DFT results

BaCdBiF (P4/nmm) / PBEsol / atomic volume 25.8 A^3/atom
Ag2SnGeSi2P6 (P1) / optPBE-vdW / atomic volume 21.8 A^3/atom
NiAs-type zirconium monotelluride / LDA / atomic volume 23.0 A^3/atom; vs measured: volume 22.75 Å³/atom (diffraction)
trigonal Ga1 In1 Se1 Te1 (P3m1) / PET-MAD-S 1.6+D3(BJ) (machine-learned potential) / atomic volume 29.4 A^3/atom
monoclinic Fe1 Ru5 Sn6 (C2/m) / PET-OMat-S (machine-learned potential) / atomic volume 19.8 A^3/atom
tetragonal Ca1 La2 N4 Th1 (I4/mmm) / PET-OMat-S (machine-learned potential) / atomic volume 17.8 A^3/atom
rhombohedral Nb3 Te8 V1 (R3̄m) / rVV10 (remark: not the ground state) / atomic volume 28.2 A^3/atom
monoclinic Ag2 F4 O2 Ru1 (C2/m) / rev-vdW-DF2 / atomic volume 14.6 A^3/atom
hexagonal In1 Mg1 Zn1 (P6̄m2) / r2SCAN+SOC / atomic volume 20.4 A^3/atom
orthorhombic Co1 Ni2 Pd3 Ti6 (Cmmm) / r2SCAN+rVV10 / atomic volume 14.1 A^3/atom
tetragonal Mg2 Pt3 Ta1 (P4/mmm) / PBEsol / atomic volume 15.6 A^3/atom
triclinic Cd6 Mg1 S2 Te8 Zn3 (P1) / PET-MAD-S 1.6 (machine-learned potential) / atomic volume 30.7 A^3/atom